First-principles data

At the r2SCAN level, Ca₃Si₄B₁₂ [Cmmm] shows a shear modulus of 71 GPa and a Young's modulus (Y) of 176 GPa.
According to r2SCAN, VO(AsO4) [P4/n] has a shear modulus of 38 GPa and a Young's modulus (Y) of 87 GPa.
According to r2SCAN+rVV10, Al₅As₃Se₃ [Pmc2₁] has a shear modulus of 30 GPa and a Young's modulus (Y) of 76 GPa.
According to r2SCAN+rVV10, HgZn₂Te₃ [Cc] has a shear modulus of 21 GPa and a Young's modulus (Y) of 54 GPa.
According to r2SCAN, MgVOsIr [Pmma] has a shear modulus of 119 GPa and a Young's modulus (Y) of 301 GPa.
At the r2SCAN level, RhGe [P2₁/c] shows a shear modulus of 64 GPa and a Young's modulus (Y) of 170 GPa.
In experiments on GaP (F-43m), the shear modulus is 55.3 GPa (isotropic average of measured elastic constants) and the Young's modulus is 142 GPa. At the r2SCAN level, 3C-GaP shows a shear modulus of 58 GPa and a Young's modulus (Y) of 142 GPa.
According to r2SCAN+U, MnAlTi₅TaO₁₆ [Cmm2] has a shear modulus of 122 GPa and a Young's modulus (Y) of 311 GPa.
According to r2SCAN, Ni₂Ir [Immm] has a shear modulus of 118 GPa and a Young's modulus (Y) of 306 GPa.
According to r2SCAN, Na2InCr2S6 [C2/m] has a shear modulus of 21 GPa and a Young's modulus (Y) of 54 GPa.
At the r2SCAN level, Mo₄Ga₂C₃ [P6̄m2] shows a shear modulus of 141 GPa and a Young's modulus (Y) of 352 GPa.
According to r2SCAN+rVV10, RbSbO3 [P6322] has a shear modulus of 36 GPa and a Young's modulus (Y) of 94 GPa.
At the r2SCAN level, Lu₇ScHf₆N₁₄ [R3̄] shows a shear modulus of 176 GPa and a Young's modulus (Y) of 421 GPa.
At the r2SCAN level, CaSe [R3̄m] shows a shear modulus of 34 GPa and a Young's modulus (Y) of 84 GPa.
At the r2SCAN level, Ta₇B₂C₆ [P6₃/mmc] shows a shear modulus of 220 GPa and a Young's modulus (Y) of 542 GPa.
At the r2SCAN level, ThVN₃ [Pm3̄m] shows a shear modulus of 130 GPa and a Young's modulus (Y) of 335 GPa.
According to r2SCAN, CoIr2Te3I3 [P42/mmc] has a shear modulus of 23 GPa and a Young's modulus (Y) of 58 GPa.
At the r2SCAN level, Y₃NiSn₃ [C2/m] shows a shear modulus of 42 GPa and a Young's modulus (Y) of 107 GPa.
According to r2SCAN, MgPd₂Ga [Fm3̄m] has a shear modulus of 35 GPa and a Young's modulus (Y) of 97 GPa.
At the r2SCAN level, ScCuSb [F4̄3m] shows a shear modulus of 42 GPa and a Young's modulus (Y) of 110 GPa.
At the r2SCAN level, KMgMnAs₂ [I4̄m2] shows a shear modulus of 16 GPa and a Young's modulus (Y) of 40 GPa.
According to r2SCAN+rVV10, Rh4CuIn5 [P4/m] has a shear modulus of 49 GPa and a Young's modulus (Y) of 133 GPa.
At the PBEsol level, KAu5 [P6/mmm] shows a shear modulus of 36 GPa and a Young's modulus (Y) of 96 GPa.
According to r2SCAN, Cs₁₁La₁₃N₂S₂₃ [Pm] has a shear modulus of 22 GPa and a Young's modulus (Y) of 55 GPa.